Calculated properties

Compound, Space group, Case, experiment, Theory, Volume [Å³/atom]
Ti3Ru2Al3, Pmm2, -, -, DFT (PBE), 15.1
NaY2CuS4, Cmcm, -, -, PET-MAD-S 1.6 (machine-learned potential), 21.7
Au, -, -, "volume = 16.88 Å³/atom (293 K, diffraction)", r2SCAN meta-GGA, 17.6
C54 TiSi2, -, -1% biaxial strain in the (001) plane, unstrained TiSi2 (Fddd): volume = 14.14 Å³/atom (diffraction), DFT (PBE), 13.9